According to r2SCAN, a two-dimensional (2D) nanosheet of WSSe has a lattice parameter a of 3.248 Å, a mean nearest-neighbour distance of 2.455 Å and a thickness between the outermost atoms of 3.223 Å. According to PBEsol, In2AlN3 (indium aluminum nitride) [P-3m1, No. 164] (uniaxial strain ∥ [11-20]: -1.2%) has an average transverse strain of 0.330 %. At the MACE-MPA-0 (machine-learned potential) level, NbSi4C5 [P3m1, No. 156] shows a frequency of the lowest Γ-point optical mode (negative values denote imaginary frequencies) of 89.76 cm-1. At the PBEsol level, ordered InP0.5As0.5 [P3m1, No. 156] shows a volume per atom of 26.8 Å^3/atom. According to PBEsol, LiCdCoF6 (lithium cadmium cobalt fluoride) [P-31c, No. 163] (spin-polarized, FM) has a volume per atom of 11.9 Å^3/atom. According to PBE+D3(BJ), ZrPtS4 (zirconium platinum sulfide) [P-1, No. 2] has a volume per atom of 20.4 Å^3/atom. At the PBEsol level, VTaO4 (vanadium tantalum oxide) [I-4m2, No. 119] (-1% biaxial strain parallel to (110)) shows a volume per atom of 12.0 Å^3/atom. At the PBE+D3(BJ) level, HAlO2 [Cmc21, No. 36] shows a lattice parameter a of 2.875 Å, a cell length b of 11.91 Å, a lattice constant c of 3.721 Å, a theoretical density of 3.126 g/cm³, a mean nearest-neighbour distance of 1.450 Å and a d_max from O to its first coordination shell of 1.958 Å. Experiment gives HAlO2 (Cmc21) a = 2.876, b = 12.24, c = 3.709 Å (diffraction, on the paper's own axes). Experiment gives HAlO2 (phase not stated) a density of 3.01 g/cm³. According to PBEsol, BaPd2P2 [P4/mmm] has a theoretical density of 6.817 g/cm³, a mean nearest-neighbour distance of 2.624 Å, a lattice parameter a of 4.234 Å, a lattice constant c of 5.599 Å and a mean distance d_avg of the 6 nearest atoms from the P site of 2.560 Å. Experiment gives it a = 4.256, c = 5.647 Å (CeMg2Si2 type, powder). According to LDA, AuCu3-type YSn3 [Pm-3m] (-3.6% uniaxial strain along [111], other dimensions held) has a theoretical electronic band gap of 0.00 eV. According to PBEsol, tetragonal BaTiO3 [P4mm] (at 8 GPa) has a theoretical minimum vertical band gap of 1.964 eV. Experimentally, BaTiO3 (tetragonal, P4mm) at ambient pressure has a smallest direct gap of 3.05 eV (single crystal, 298 K, from k^2 extrapolation, optical absorption edge). At the PBE level, GaSb-I (+0.75% biaxial strain parallel to (110)) shows a strain energy per atom of 0.864 meV atom⁻¹ and a mean biaxial stress (tension positive) of 0.707 GPa. According to PBE, Zr3ScN (zirconium scandium nitride) [Cmcm, No. 63] has a theoretical density of 5.715 g/cm³, a mean nearest-neighbour distance of 2.397 Å, a lattice parameter a of 3.250 Å, a cell length b of 12.38 Å, a lattice constant c of 9.612 Å and a mean distance d_avg of the 8 nearest atoms from the Sc site of 3.178 Å. According to PBE, a sheet of Ge2PbC3 (+4.8% biaxial strain in its plane) (remark: doubtful) has a work function of 4.04 eV. At the PBEsol level, PdCo2Ni intermetallic [P21/m, No. 11] (+2% biaxial strain parallel to (100)) shows a volume per atom of 11.9 Å^3/atom. According to PBE+D3(BJ), TaMoSe4 [Pmmn] has a theoretical electronic band gap of 0.00 eV. At the PBE+D3(BJ) level, BaBiSe2Br [I4mm, No. 107] shows a heat of formation of -1.10 eV per atom. At the r2SCAN level, LiIn intermetallic [Pm-3m, No. 221] (in the unit cell of LiPb) shows a density of states within about 0.2 eV of the Fermi energy of 0.335 states/eV per atom, an average vF of 12.30 10⁵ m/s, a GH of 10.16 GPa, a modulus of elasticity (Hill average) of 25.70 GPa, a single-crystal elastic constant C11 of 20.05 GPa and a single-crystal elastic constant C12 of 17.21 GPa. At the r2SCAN level, cubic Rb2MnF6 shows a largest on-site spin moment of 2.520 Bohr magnetons. At the PBEsol level, a two-dimensional (2D) nanosheet of ZrPI (+3% in-plane biaxial strain) shows a frequency of the lowest Γ-point optical mode (negative values denote imaginary frequencies) of 86.60 cm-1. According to PBEsol, Sr3AsCl3 [Pm-3m, No. 221] has a bulk modulus B0 of 35 GPa. At the WC level, Ca2FeNbO6 (calcium iron niobium oxide) [P4/mmm, No. 123] shows a net spin moment of 0.36 μB per atom. According to PBE+U+D3(BJ)-ATM, MgZnO2 [R-3m] (remark: without LO-TO splitting) has a top zone-centre optical mode of 538 cm-1. According to PBEsol, ZrSi3C2Ge2 [P3m1, No. 156] (at 15 GPa) has a volume per atom of 13.4 Å^3/atom. At the revTPSS level, LaScAl2O6 (lanthanum scandium aluminum oxide) [I-42m, No. 121] shows an average electron effective mass of 1.18 m_0. According to rSCAN, Ga7Te10 [R32] (at 8 GPa) has a theoretical minimum vertical band gap of 1.040 eV. According to PBEsol, AgCrSeTe [R3m, No. 160] (-1.5% biaxial strain parallel to (0001)) has a lattice strain perpendicular to the (0001) planes of 2.378 %. At the PET-OMat-S (machine-learned potential) level, Si2GeN4 [P21/m] shows a volume per atom of 11.3 Å^3/atom. According to PBEsol, LiRh intermetallic [P-6m2, No. 187] (-2% biaxial strain parallel to (0001)) (remark: doubtful) has a density of states within about 0.2 eV of the Fermi energy of 0.693 states/eV per atom. At the PET-OMat-S (machine-learned potential) level, Si4C3Ge [P-4m2, No. 115] shows a bulk modulus B0 of 152 GPa. According to HSE06@PBE, beta-Li3N (ε_biax = +2.25% in the (10-10) plane, all other strains zero) has a theoretical minimum vertical band gap of 3.341 eV. According to PBE+D3(BJ), WMoS2Te2 [Pm, No. 6] (+1.6% uniaxial deformation along [010], cell otherwise fixed) has a theoretical electronic band gap of 0.00 eV.